{"formula": "Ni3CuAl2", "sg": "P4/mmm, #123", "xc": "r²SCAN", "mass density [g/cc]": 7.112, "average nearest-neighbor distance ⟨d_NN⟩ [angstrom]": 2.447, "lattice parameter a [angstrom]": 2.901, "c [angstrom]": 8.148, "mean first-shell distance at the Ni site [angstrom]": 2.537}
{"formula": "LaCaAuAg", "sg": "F-43m", "xc": "GGA-PBEsol", "V/N [Å^3/atom]": 24.7}
{"formula": "MgCu2GeTe4", "sg": "I-42m, #121", "case": "+3% biaxial strain in the (001) plane", "xc": "MACE-MPA-0 (machine-learned potential)", "remark": "without LO-TO splitting", "ω_max(Γ) [1/cm]": 212}
{"formula": "In4BSb5", "sg": "Imm2, #44", "case": "-0.5% biaxial strain in the (001) plane", "xc": "r²SCAN", "V/N [Å^3/atom]": 31.1}
{"formula": "ordered KYSe0.5S1.5", "sg": "Cm, #8", "xc": "GGA-PBEsol", "remark": "doubtful: it relaxed to a cell whose proportions differ from the given one's by over 8%", "v_L (polycrystal) [km s⁻¹]": 4.724, "transverse wave speed c_T in a polycrystalline solid [km s⁻¹]": 2.697, "Θ_D (elastic) [K]": 300.4}
{"formula": "Ca3InO", "sg": "Pm-3m", "xc": "GGA-PBEsol", "average DOS within approximately ±0.2 eV of the Fermi level [states/eV per atom]": 0.701}
{"formula": "Zr4N3", "sg": "Cmmm, #65", "xc": "r2SCAN+D3(BJ)", "heat of formation [eV per atom]": -1.77}
{"formula": "ordered In0.25Ga0.5Al0.25Sb0.5As0.5", "sg": "Amm2, #38", "xc": "PET-MAD-S 1.6 (machine-learned potential)", "heat of formation [eV per atom]": -0.31}
{"formula": "aluminium selenide (Al2Se3)", "sg": "Cc, #9", "case": "+2% biaxial strain in the (001) plane, other dimensions held", "measured": "unstrained Al2Se3 (Cc): band gap 3.1 eV", "xc": "HISS", "calculated minimum direct band gap [eV]": 3.414, "strain energy [meV per atom]": 3.978, "average in-plane stress (σ_xx + σ_yy)/2 (tensile > 0) [GPa]": 1.194}
{"formula": "ZnHg3SeTe3", "sg": "R3m", "xc": "PBE0", "calculated energy gap [eV]": 0.58}
{"formula": "LaZnAl2Si", "sg": "I4mm, #107", "xc": "MACE-MPA-0 (machine-learned potential)", "remark": "without LO-TO splitting", "ω_max(Γ) [1/cm]": 302}
{"formula": "MgPt6Sn", "sg": "P4/mmm, #123", "xc": "HSE06", "V/N [Å^3/atom]": 15.6}
{"formula": "AlB2", "sg": "P6/mmm", "xc": "MACE-MPA-0 (machine-learned potential)", "V/N [Å^3/atom]": 8.4}
{"formula": "ordered MoS1.25Se0.75", "sg": "Cm, #8", "xc": "r2SCAN+D3(BJ)", "heat of formation [eV per atom]": -0.95}
{"formula": "Rb2AuCl", "sg": "Fm-3m", "case": "on the lattice of Cs2AuCl", "xc": "HSE06", "calculated energy gap [eV]": 3.82}
{"formula": "corundum V2O3", "sg": "R-3c", "case": "-3% biaxial strain in the (10-10) plane", "measured": "unstrained V2O3 (R-3c): ordered moment 1.2 μB (for V)", "xc": "PBEsol+SOC", "average DOS within approximately ±0.2 eV of the Fermi level [states/eV per atom]": 0.413, "largest atomic spin magnetic moment [μB]": 0.980, "maximum on-site orbital magnetic moment (absolute value) [μB]": 0.011}
{"formula": "MgPd2Ga", "sg": "Cmcm, #63", "xc": "SG4", "average DOS within approximately ±0.2 eV of the Fermi level [states/eV per atom]": 0.388}
{"formula": "CsYSnCl6", "sg": "P312, #149", "case": "-2.25% biaxial strain in the (0001) plane", "xc": "PET-OMAD-S (machine-learned potential)", "V/N [Å^3/atom]": 36.2}
{"formula": "trichromium silicide (Cr3Si)", "sg": "Pm-3n, #223", "case": "-3.6% biaxial strain in the (110) plane, other dimensions held", "xc": "PET-OMat-S (machine-learned potential)", "strain energy [meV per atom]": 60.58, "average in-plane stress (σ_xx + σ_yy)/2 (tensile > 0) [GPa]": -25.67}
{"formula": "ordered AlAs0.5Sb0.5", "sg": "P3m1, #156", "case": "-1.2% biaxial strain in the (10-10) plane", "xc": "PET-MAD-S 1.6 (machine-learned potential)", "isotropic average of the lattice thermal conductivity tensor at 300 K [W/(m·K)]": 36.70, "in-plane (⊥ c) lattice thermal conductivity at 300 K [W/(m·K)]": 39.19, "c-axis lattice thermal conductivity at 300 K [W/(m·K)]": 31.73, "orientation-averaged phonon thermal conductivity at 300 K for isotopically pure material [W/(m·K)]": 37.38}
{"formula": "Au3Zn", "sg": "P4/mmm, #123", "xc": "BEEF-vdW", "remark": "without LO-TO splitting", "ω_max(Γ) [1/cm]": 145}
{"formula": "ordered Si0.5Sn0.5", "sg": "P63mc, #186", "case": "+2% biaxial strain in the (0001) plane, other dimensions held", "xc": "GFN1-xTB (tight binding)", "strain energy [meV per atom]": 9.606, "average in-plane stress (σ_xx + σ_yy)/2 (tensile > 0) [GPa]": 2.708}
{"formula": "YZn3Co2", "sg": "Cmmm", "xc": "WC", "average DOS within approximately ±0.2 eV of the Fermi level [states/eV per atom]": 0.718, "spin polarization P close to the Fermi level [%]": -26.49, "largest atomic spin magnetic moment [μB]": 1.066}
{"formula": "δ-titanium mononitride", "case": "+2% biaxial strain in the (111) plane", "measured": "unstrained TiN (Fm-3m): volume 9.51 Å³/atom (diffraction)", "xc": "GFN1-xTB (tight binding)", "V/N [Å^3/atom]": 9.4}